{"compound": "In2TeSe", "space_group": "#31", "system": "2D sheet, 1-layer slab", "method": "rev-vdW-DF2", "IP [eV]": 5.84}
{"compound": "Al3PAs2", "space_group": "#156", "system": "Li(i)^{0}, 24-atom supercell, referenced to the pure elements", "method": "DFT (PBEsol)", "ΔE_f [eV]": 0.24}
{"compound": "Bi2Te3", "space_group": "#166", "system": "2D sheet, 3-layer slab", "measured": "Bi2Te3 (R-3m): band gap 0.5 eV (film, 1 layer, In situ ARPES)", "method": "LDA (VWN)", "calculated band gap [eV]": 0.42}
{"compound": "Ti2C (11-20) surface", "space_group": "#166", "system": "6.2 Å thick", "method": "DFT (PBEsol)", "vacuum work function [eV]": 2.62}
{"compound": "Mo3ReS8", "space_group": "#25", "system": "Re(Mo)^{0} (site 1 of 3), 24-atom supercell, referenced to the pure elements", "method": "DFT (PBE)", "remark": "doubtful: it includes the strain energy of another functional's geometry", "ΔE_f [eV]": 1.51}
{"compound": "In2GaAlAsN3", "space_group": "#6", "method": "MACE-MPA-0 (machine-learned potential)", "volume per atom [Å3/atom]": 15.9}
{"compound": "LiBiTi2O6", "space_group": "R3", "method": "SevenNet-l3i5 (machine-learned potential)", "ΔE_f [eV per atom]": -2.44}
{"compound": "wurtzite CdTe (11-20) surface", "space_group": "#186", "system": "6.9 Å thick", "measured": "CdTe (P63mc): band gap 1.47 eV (film, UV-Vis absorption)", "method": "HSE06@PBE", "calculated minimum vertical band gap [eV]": 2.552}
{"compound": "Pb3SSe2 (001) surface", "space_group": "#71", "system": "19.2 Å thick", "method": "DFT (r2SCAN)", "IP [eV]": 4.61}
{"compound": "WMoSi4", "system": "(100) film, about 8 Å thick ({001} on the underlying tetragonal axes), with Ge for the outermost Si", "method": "RPBE", "density of electronic states g(E) within roughly 0.2 eV on either side of the Fermi level [states/eV per atom]": 0.585}
{"compound": "Hg2Zn2SeSTe2", "space_group": "#6", "method": "DFT (PBE)", "ΔE_f [eV per atom]": -0.32}
{"compound": "FeC2N2Te2", "space_group": "#12", "system": "2D sheet, 1-layer slab", "method": "DFT (LDA)", "calculated band gap [eV]": 0.89}
{"compound": "WMoS3Te", "space_group": "#156", "system": "Cl(S) (site 1 of 3), 1 of 12 replaced", "method": "r2SCAN+D3(BJ)", "energy of substitution [eV]": 1.59}
{"compound": "InAlO3", "space_group": "#155", "system": "V(Al)^{0}, 40-site supercell", "method": "DFT (PBEsol)", "total magnetic moment per cell [μ_B]": 3, "largest atomic spin magnetic moment [μ_B]": 0.268}
{"compound": "In4AlP5", "space_group": "R3m", "method": "rVV10", "remark": "doubtful: it includes the strain energy of another functional's geometry", "ΔE_f [eV per atom]": -0.28}
{"compound": "SnGeSe2", "space_group": "#11", "system": "2D sheet, 1-layer slab", "method": "rev-vdW-DF2", "average nearest-neighbor distance [Å]": 2.630, "separation of the outermost nuclei along the surface normal [Å]": 8.430, "lattice constant a [Å]": 4.056, "lattice parameter b [Å]": 4.434}
{"compound": "Sn2Pb2Se3S", "space_group": "#139", "method": "PET-OMAD-S (machine-learned potential)", "K_0 [GPa]": 51}
{"compound": "Li4RhH4", "space_group": "#87", "system": "F(H), 1 of 16 replaced", "method": "AM05", "density of electronic states g(E) within roughly 0.4 eV on either side of the Fermi level [states/eV per atom]": 0.138}
{"compound": "tetragonal WB", "measured": "formation enthalpy -71.1 kJ/mol (tetragonal, 298 K)", "method": "DFT (r2SCAN)", "ΔE_f [eV per atom]": -0.37}
{"compound": "orthorhombic OsB2", "space_group": "Pmmn", "system": "(100) surface, 7.2 Å film", "method": "DFT (PBE)", "average nearest-neighbor distance [Å]": 1.901, "film thickness (nucleus to nucleus) [Å]": 5.679, "shortest interatomic distance [Å]": 1.724}
{"compound": "HfZrSn2Se8", "system": "2D sheet", "method": "DFT (PBE)", "ΔE_mix vs. isostructural 2D ZrSnSe4 and 2D HfSnSe4 [meV per atom]": 0.002}
{"compound": "CuInSn2P4", "space_group": "#82", "system": "V(Sn)^{0} (site 1 of 2), 32-site supercell", "method": "DFT (LDA)", "total magnetic moment per cell [μ_B]": 0.015, "largest atomic spin magnetic moment [μ_B]": 0.001}
{"compound": "1T-TiSe2", "system": "2D sheet, 2-layer slab", "method": "PBE+D3(BJ)", "density of electronic states g(E) within roughly 0.2 eV on either side of the Fermi level [states/eV per atom]": 0.284}
{"compound": "Ba2IrO4", "space_group": "#139", "system": "O(i)^{0}, 35-site supercell", "method": "DFT (PBE)", "density of electronic states g(E) within roughly 0.4 eV on either side of the Fermi level [states/eV per atom]": 0.595}
{"compound": "corundum-type In2S3", "system": "Cd(In), 12.5% Cd substitution", "method": "DFT (LDA)", "lattice constant a [Å]": 6.520, "unit-cell parameter c [Å]": 17.52, "average distance from the impurity site to the 6 nearest atoms [Å]": 2.636, "per-atom volume change ΔV/V_0 [%]": 0.112}
{"compound": "TaNb3N4", "space_group": "#187", "system": "Sn(Nb) (site 2 of 2), 1 of 12 replaced", "method": "DFT (PBE)", "remark": "doubtful", "density of electronic states g(E) within roughly 0.4 eV on either side of the Fermi level [states/eV per atom]": 0.150}
{"compound": "In", "space_group": "R-3m", "system": "neutral In vacancy, 27-atom cell", "method": "DFT (r2SCAN)", "density of electronic states g(E) within roughly 0.4 eV on either side of the Fermi level [states/eV per atom]": 0.432}
{"compound": "YAg4In", "space_group": "#216", "method": "SCAN", "calculated band gap [eV]": 0.00}
{"compound": "ZrTa2C3", "space_group": "#164", "system": "V(C)^{0} (next to 3 Ta and 3 Zr), 24-site supercell", "method": "DFT (PBE)", "mean outward relaxation of the nearest neighbours around the defect [Å]": 0.061, "largest displacement magnitude among host-lattice atoms [Å]": 0.078}
{"compound": "IrCoCdSi", "space_group": "P4mm", "system": "(110) surface, 4.0 Å film", "method": "DFT (r2SCAN)", "net spin moment [μ_B/atom]": 0.44}
{"compound": "TiSiO4", "space_group": "#31", "method": "MACE-MPA-0 (machine-learned potential)", "volume per atom [Å3/atom]": 9.3}
{"compound": "RuPtO4", "space_group": "Cmmm", "method": "DFT (PBEsol)", "lattice constant a [Å]": 6.363, "lattice parameter b [Å]": 6.364, "unit-cell parameter c [Å]": 3.136}